When TlNbOBr4 (C2) is measured, a = 13.049, b = 4.027, c = 7.706 Å (crystal structure determination, on the paper's own axes). At the r2SCAN+rVV10 level, monoclinic TlNbOBr$_{4}$ (C2) (-0.8% biaxial strain in the (010) plane) shows a cell length a of 12.96 Å, a unit cell dimension b of 3.981 Å, a cell length c of 7.604 Å, a theoretical density of 5.619 g/cm³, a nearest-neighbor distance averaged over all atoms of 2.437 Å and a shortest center-to-vertex distance in the Br coordination polyhedron of 2.548 Å.
According to HSE06, trigonal Sr$_{2}$LaFe$_{3}$O$_{9}$ (P$\bar{3}$m1) has a calculated E$_{gap}$ of 0.00 eV.